{"formula": "tetragonal Mn2C", "sg": "I4/mcm, #140", "xc": "HSE03", "remark": "doubtful: it relaxed to a cell whose proportions differ from the given one's by over 8%", "near-Fermi-level density of states (DOS, window half-width ≈ 0.4 eV) [states/eV per atom]": 0.487, "spin polarization ratio near the Fermi energy [%]": -19.31, "largest normal-mode wavenumber at the simulation cell's Brillouin-zone center [cm^-1]": 507.9, "largest local magnetic moment (spin contribution) [μB]": 3.583}
{"formula": "rhombohedral CsAuF6", "sg": "R-3m, #166", "case": "+1% biaxial strain parallel to (0001)", "xc": "DFT (r2SCAN)", "lowest ω_opt(Γ) (< 0 if imaginary) [cm^-1]": -35.72}
{"formula": "tetragonal BeMg3Se4", "sg": "I-42m, #121", "xc": "DFT (PBEsol)", "ΘD (elastic) [K]": 280.5}
{"formula": "YTi5Al4", "sg": "P4/mmm", "xc": "hybrid DFT (HSE06)", "calculated band-gap energy [eV]": 0.00}
{"formula": "Ba2AgCu", "sg": "R3m", "case": "-1% biaxial strain in the (11-20) plane", "xc": "MACE-MPA-0 (machine-learned potential)", "lowest ω_opt(Γ) (< 0 if imaginary) [cm^-1]": 50.23}
{"formula": "monoclinic Ag5Sn", "sg": "P2/m, #10", "xc": "DFT (LDA)", "calculated band-gap energy [eV]": 0.00}
{"formula": "monoclinic CuCdGaS3", "sg": "Cm, #8", "case": "-3% biaxial strain parallel to (001)", "xc": "hybrid DFT (HSE06)", "calculated band-gap energy [eV]": 1.48}
{"formula": "trigonal NbV2Au9", "sg": "P-3m1, #164", "xc": "hybrid DFT (HSE06)", "magnetic moment per atom [μB per atom]": 0.80}
{"formula": "trigonal ordered Sn0.25Ge0.125Si0.625", "sg": "P3m1, #156", "xc": "GFN1-xTB (tight binding)", "atomic volume [Å3/atom]": 24.7}
{"formula": "hexagonal ReOs7", "sg": "P-6m2, #187", "xc": "DFT (r2SCAN)", "aggregate compressional wave velocity VP [km/s]": 5.994, "transverse acoustic velocity vT in polycrystalline form [km/s]": 3.521, "ΘD (elastic) [K]": 480.8}
{"formula": "stannite Cu2HgGeS4", "sg": "I-42m, #121", "case": "(110) plane strained biaxially by +1%, remaining dimensions unchanged", "xc": "PBE0", "calculated band-gap energy [eV]": 1.72, "measured": "unstrained Cu2HgGeS4 (high-temperature orthorhombic, Pmn21): band gap 1.6 eV"}
{"formula": "Cd2SnO4", "sg": "Pbam", "case": "-1.2% biaxial strain in the (100) plane", "xc": "DFT (r2SCAN)", "lowest ω_opt(Γ) (< 0 if imaginary) [cm^-1]": 77.18}
{"formula": "tetragonal SiC", "sg": "P4_2/mnm, #136", "xc": "GAM", "atomic volume [Å3/atom]": 10.6, "measured": "SiC (51-layer polytype, R3m): volume 10.34 Å³/atom (diffraction)"}
{"formula": "Ga6AlAsSb6", "sg": "Imm2", "xc": "DFT (r2SCAN)", "atomic volume [Å3/atom]": 27.9}
{"formula": "tetragonal Li4BaN2", "sg": "I4_1/amd, #141", "xc": "hybrid DFT (HSE06)", "calculated band-gap energy [eV]": 1.62}
{"formula": "monoclinic Ti2WMoC4", "sg": "P2/m, #10", "xc": "DFT (PBEsol)", "near-Fermi-level density of states (DOS, window half-width ≈ 0.2 eV) [states/eV per atom]": 0.311, "G_VRH [GPa]": 225.3, "Hill-averaged Young's modulus [GPa]": 548.5, "νH": 0.217, "aggregate compressional wave velocity VP [km/s]": 8.415, "transverse acoustic velocity vT in polycrystalline form [km/s]": 5.059}
{"formula": "full-Heusler Co2MnGa", "case": "+1.6% axial strain in the [110] direction", "xc": "hybrid DFT (HSE06)", "near-Fermi-level density of states (DOS, window half-width ≈ 0.2 eV) [states/eV per atom]": 0.268, "spin polarization ratio near the Fermi energy [%]": -7.42, "largest local magnetic moment (spin contribution) [μB]": 4.010, "measured": "unstrained Co2MnGa (L21, Fm-3m): ordered moment 3 μB (for Mn)"}
{"formula": "orthorhombic GaAlBSb3", "sg": "Imm2, #44", "xc": "MACE-MPA-0 (machine-learned potential)", "atomic volume [Å3/atom]": 25.6}
{"formula": "CoI3", "sg": "R-3", "case": "at 3 GPa", "xc": "r2SCAN+rVV10", "remark": "without LO-TO splitting", "highest optical phonon frequency at Γ [cm^-1]": 257}
{"formula": "rhombohedral RbNa2P", "sg": "R-3m, #166", "case": "at the lattice parameters of RbNa2As", "xc": "CAM-B3LYP", "calculated band-gap energy [eV]": 3.05}
{"formula": "tetragonal MgInAlSe4", "sg": "I-4, #82", "case": "+0.5% biaxial strain parallel to (110)", "xc": "AM05", "calculated minimum direct band gap [eV]": 1.845}
{"formula": "rhombohedral Sr3Ta2O8", "sg": "R-3m, #166", "case": "at the lattice parameters of Ba3Ta2O8", "xc": "DFT (r2SCAN)", "remark": "without LO-TO splitting", "highest optical phonon frequency at Γ [cm^-1]": 840}
{"formula": "cubic Au3N", "sg": "Pm-3m, #221", "xc": "DFT (PBEsol)", "νH": 0.408, "aggregate compressional wave velocity VP [km/s]": 3.393, "transverse acoustic velocity vT in polycrystalline form [km/s]": 1.337, "ΘD (elastic) [K]": 168.9}
{"formula": "YTiWIr2", "sg": "I-4m2", "xc": "r2SCAN+D3(BJ)-ATM", "atomic volume [Å3/atom]": 19.2}